{"formula": "AlN", "sg": "F-43m, No. 216", "xc": "HSE06", "calculated band gap [eV]": 4.59, "lab value": "band gap = 5.34 eV (zincblende)"}
{"formula": "SnGe", "sg": "P3m1", "case": "-2% biaxial strain in the (0001) plane", "xc": "rSCAN", "calculated band gap [eV]": 0.00}
{"formula": "SrPbTi2O6", "sg": "Amm2", "case": "-3% biaxial strain in the (001) plane, other dimensions held", "xc": "PBE", "calculated band gap [eV]": 1.70, "lab value": "Pb0.5Sr0.5TiO3 (alloy): optical gap = 3.55 eV (film)"}
{"formula": "zinc-blende GaN", "sg": "F-43m", "xc": "PBEsol", "calculated band gap [eV]": 1.74, "lab value": "band gap = 3.24 eV (zincblende, 300 K, direct)"}
{"formula": "C", "sg": "Ia-3, No. 206", "xc": "GW (G0W0@PBE)", "calculated band gap [eV]": 3.53, "lab value": "C (diamond, Fd-3m): band gap = 5.5 eV (298 K)"}
{"formula": "NbZr2AlO8", "sg": "I-4, No. 82", "case": "-3% uniaxial strain along [001], other dimensions held", "xc": "r2SCAN", "calculated band gap [eV]": 3.31}
{"formula": "spinel Cr2CdSe4", "xc": "RPBE", "calculated band gap [eV]": 0.49, "lab value": "band gap = 1.3 eV (spinel, 298 K, approximate)"}
{"formula": "AgBr", "sg": "Fm-3m", "case": "on the lattice of AgCl", "xc": "revPBE+D3(BJ)", "calculated band gap [eV]": 1.15, "lab value": "unstrained AgBr (NaCl structure, Fm-3m): band gap = 2.68 eV (indirect, at low temperature)"}
{"formula": "LaBiAl2O6", "sg": "P-3m1", "case": "on the lattice of LaYAl2O6", "xc": "PBEsol", "calculated band gap [eV]": 2.13}
{"formula": "GaS", "sg": "R3m, No. 160", "case": "+2.4% uniaxial strain along [0001]", "xc": "PBE0@PBE", "calculated band gap [eV]": 3.09, "lab value": "GaS (3-layer polytype, R3m): band gap = 2.53 eV (nanostructure, optical)"}
{"formula": "Ti3HfO8", "sg": "P2, No. 3", "case": "+1% biaxial strain in the (001) plane", "xc": "PBE", "calculated band gap [eV]": 2.70}
{"formula": "SbBN2", "sg": "P-3m1", "xc": "HSE06", "calculated band gap [eV]": 2.32}